DFT results

formula & space group & theory & result & experiment \\
\hline
BaMn2As2 & I4/mmm & PBEsol & mean atomic volume 21 Å^3/atom & - \\
ordered Cd$_{0.8}$Zn$_{0.2}$S & I-4m2, #119 & HSE06 & theoretical energy gap 2.3 eV & - \\
AuSnSb & P3m1 & r²SCAN & bulk modulus B$_0$ 62 GPa & - \\
hexagonal germanium(IV) oxide & - & PBEsol & mean atomic volume 14 Å^3/atom & volume 13.54 Å³/atom (298 K, diffraction) \\